First-principles data

With SevenNet-0 (machine-learned potential), we obtain for TiZnMg2 (P4/mmm) a cell volume per atom of 18.4 A^3/atom.
Calculations on Na2Sr2ZnHgBi2 (#115) (periodic 2/2 multilayer) with HSE06 hybrid DFT yield a cell volume per atom of 30.6 A^3/atom.
With DFT (PBEsol), we obtain for HfPtCo2Ni2 (Imm2) (1 + 1 superlattice) a cell volume per atom of 12.4 A^3/atom.
With DFT (PBEsol), we obtain for YScAu2Cd2 (#123) (periodic 3/3 multilayer) a cell volume per atom of 20.3 A^3/atom.
Calculations on FeCoGaGe (P4/nmm) (1 + 1 superlattice) with DFT (PBEsol) yield a cell volume per atom of 11.7 A^3/atom.
Calculations on CuHg2BS4 (#82) with MACE-MPA-0+D3(BJ) (machine-learned potential) yield a cell volume per atom of 18.9 A^3/atom.
With DFT (PBEsol), we obtain for Ir2SnGe (Pbcm) (2 + 2 superlattice) a cell volume per atom of 17.3 A^3/atom.
With SCAN+rVV10, we obtain for TaSeS (R3m) (2 + 2 superlattice) a cell volume per atom of 20.6 A^3/atom.
With PET-MAD-S 1.6 (machine-learned potential), we obtain for HfZrAl (C2/m) (2 + 2 superlattice) a cell volume per atom of 20.2 A^3/atom.
With DFT (PBEsol), we obtain for Zn2HfSnO6 (#146) (periodic 1/1 multilayer) a cell volume per atom of 11.4 A^3/atom.
Calculations on Ni3Pd3Cd2 (#164) (periodic 2/2 multilayer) with MACE-MPA-0 (machine-learned potential) yield a cell volume per atom of 15.0 A^3/atom.
With r2SCAN meta-GGA, we obtain for Cs2AuCuTeSe (C2/m) (2 + 2 superlattice) a cell volume per atom of 41.0 A^3/atom.
Calculations on BaSrMg2O8 (C2) (2 + 2 superlattice) with HSE06 hybrid DFT yield a cell volume per atom of 12.9 A^3/atom.
Calculations on TaTi (#187) (periodic 1/1 multilayer) with DFT-LDA yield a cell volume per atom of 16.8 A^3/atom.
Calculations on PtPdNiAl (Pmmm) with HSE06 hybrid DFT yield a cell volume per atom of 13.7 A^3/atom.
Calculations on ZnCdTaN3 (Cm) (1 + 1 superlattice) with r2SCAN meta-GGA yield a cell volume per atom of 14.0 A^3/atom.
With r2SCAN meta-GGA, we obtain for TaNbCo4 (Pmma) (2 + 2 superlattice) a cell volume per atom of 12.4 A^3/atom.
With DFT (PBEsol), we obtain for MgVIrZn (#216) a cell volume per atom of 14.1 A^3/atom.
With HSE06 hybrid DFT, we obtain for HfLi2Au2Hg (#8) a cell volume per atom of 17.9 A^3/atom.
Calculations on Y2BiO2 (#139) with LAK yield a cell volume per atom of 21.1 A^3/atom.
Calculations on MgZrCo2Ni2 (#115) (periodic 2/2 multilayer) with EAM (force field) yield a cell volume per atom of 14.0 A^3/atom.
With vdW-DF3-opt1, we obtain for cubic CaZrO3 a cell volume per atom of 13.8 A^3/atom. In the lab, it shows a volume of 12.99 Å³/atom (diffraction).
Calculations on NaInAs (#12) with r2SCAN meta-GGA yield a cell volume per atom of 26.9 A^3/atom.
With DFT (PBEsol), we obtain for SrCdBiH (#129) a cell volume per atom of 23.0 A^3/atom.
Calculations on hcp Ag (P63/mmc) with SevenNet-l3i5 (machine-learned potential) yield a cell volume per atom of 18.1 A^3/atom. When it is measured, the volume is 17.81 Å³/atom (diffraction).
With DFT (PBEsol), we obtain for rhombohedral KNbO3 (#160) a cell volume per atom of 12.8 A^3/atom. Experimentally, KNbO3 (P4mm) has a volume of 12.98 Å³/atom (diffraction).
Calculations on Ag2ScAlO4 (#10) (periodic 1/1 multilayer) with MACE-MPA-0 (machine-learned potential) yield a cell volume per atom of 12.9 A^3/atom.
With MEAM (force field), we obtain for MnCo (#63) a cell volume per atom of 11.5 A^3/atom.
With r2SCAN meta-GGA, we obtain for TaNi2 (I4/mmm) a cell volume per atom of 12.9 A^3/atom. In experiments on it, the volume is 13.23 Å³/atom (diffraction).
Calculations on Hf4Cr2ZnCd (#47) (periodic 2/2 multilayer) with r2SCAN meta-GGA yield a cell volume per atom of 18.0 A^3/atom.
Calculations on TaNbFe (#69) with SevenNet-0 (machine-learned potential) yield a cell volume per atom of 15.7 A^3/atom.
Calculations on Sr2MgZnP2F2 (P-4m2) (1 + 1 superlattice) with HSE06 hybrid DFT yield a cell volume per atom of 19.1 A^3/atom.